{"formula": "monoclinic InSiI5", "sg": "No. 11", "xc": "r2SCAN+rVV10", "calculated band gap [eV]": 1.1}
{"formula": "tetragonal Cs2VCl5", "sg": "No. 123", "xc": "r2SCAN+U", "calculated band gap [eV]": 1.7}
{"formula": "orthorhombic Mn3CoSi", "sg": "No. 63", "xc": "r2SCAN+rVV10", "calculated band gap [eV]": 0.0}
{"formula": "monoclinic WMo2Te6", "sg": "No. 8", "xc": "r2SCAN+rVV10", "calculated band gap [eV]": 1.0}
{"formula": "LiRh", "sg": "P-6m2", "experiment": "band gap = 0 eV (a metal, no gap)", "xc": "r²SCAN", "calculated band gap [eV]": 0.0}
{"formula": "hexagonal LuPt3B2", "sg": "No. 191", "xc": "r²SCAN", "calculated band gap [eV]": 0.0}
{"formula": "monoclinic NaClO4·H2O", "sg": "No. 15", "xc": "an optimally tuned hybrid", "calculated band gap [eV]": 11.0}
{"formula": "PdPt2CuZn2", "sg": "P4/mmm", "xc": "r²SCAN", "calculated band gap [eV]": 0.0}
{"formula": "cubic Ba2ThZrO6", "sg": "No. 225", "xc": "HSE06", "calculated band gap [eV]": 5.2}
{"formula": "Te2Cl", "sg": "C2/m", "xc": "r²SCAN", "calculated band gap [eV]": 0.6}
{"formula": "MgZrAu2Sn2", "sg": "I-42d", "xc": "PBE", "calculated band gap [eV]": 0.1}
{"formula": "trigonal VMnBe4", "sg": "No. 164", "xc": "r²SCAN", "calculated band gap [eV]": 0.0}
{"formula": "triclinic Lu(OH)Br2", "sg": "No. 2", "case": "start: r²SCAN", "xc": "GW (G0W0 from r2SCAN)", "calculated band gap [eV]": 7.2}
{"formula": "tetragonal RbTaF6", "sg": "No. 132", "xc": "r²SCAN", "calculated band gap [eV]": 7.2}
{"formula": "orthorhombic Sr2MnRhO6", "sg": "No. 36", "xc": "r²SCAN", "calculated band gap [eV]": 0.1}
{"formula": "monoclinic PON", "sg": "No. 9", "xc": "HSE06", "calculated band gap [eV]": 6.8}
{"formula": "rhombohedral Sc2Co17", "sg": "No. 166", "xc": "PBE", "calculated band gap [eV]": 0.0}
{"formula": "hexagonal RbZnAs", "sg": "No. 194", "xc": "HSE06", "calculated band gap [eV]": 1.0}
{"formula": "hexagonal CrVN2", "sg": "No. 194", "xc": "r²SCAN", "calculated band gap [eV]": 0.0}
{"formula": "CoSbTe", "sg": "P21/c", "xc": "r2SCAN+rVV10", "calculated band gap [eV]": 0.0}
{"formula": "monoclinic Y2Pt3Ge3Si2", "sg": "No. 5", "xc": "r²SCAN", "calculated band gap [eV]": 0.0}
{"formula": "trigonal LaThO2N", "sg": "No. 156", "xc": "HSE06", "calculated band gap [eV]": 3.8}
{"formula": "trigonal TlSbP2Se6", "sg": "No. 163", "experiment": "TlSbP2Se6 (P21): band gap = 1.68 eV (powder, diffuse reflectance)", "xc": "r2SCAN+rVV10", "calculated band gap [eV]": 1.2}
{"formula": "rhombohedral K2Cd(SeO3)2", "sg": "No. 166", "experiment": "band gap = 4.77 eV (powder, UV-vis diffuse reflectance)", "xc": "HSE06", "calculated band gap [eV]": 5.3}
{"formula": "orthorhombic RbNa2AuSi4", "sg": "No. 59", "xc": "r2SCAN+rVV10", "calculated band gap [eV]": 0.9}
{"formula": "tetragonal Ra2YPaO6", "sg": "No. 128", "xc": "TASK", "calculated band gap [eV]": 4.2}
{"formula": "Cs3KSiS4", "sg": "R3m", "xc": "PBE", "calculated band gap [eV]": 2.4}
{"formula": "monoclinic FePS3", "sg": "No. 12", "xc": "HSE06", "calculated band gap [eV]": 2.9}
{"formula": "orthorhombic KCu2O2", "sg": "No. 63", "xc": "HSE06", "calculated band gap [eV]": 2.5}
{"formula": "trigonal Cs2In3Br9", "sg": "No. 150", "xc": "HSE06", "calculated band gap [eV]": 1.9}
{"formula": "rhombohedral Sr2MgPoO6", "sg": "No. 148", "xc": "DD-r2SCANH with spin-orbit coupling", "calculated band gap [eV]": 3.8}
{"formula": "orthorhombic TlHg3O2F3", "sg": "No. 36", "xc": "r2SCAN+rVV10", "calculated band gap [eV]": 1.9}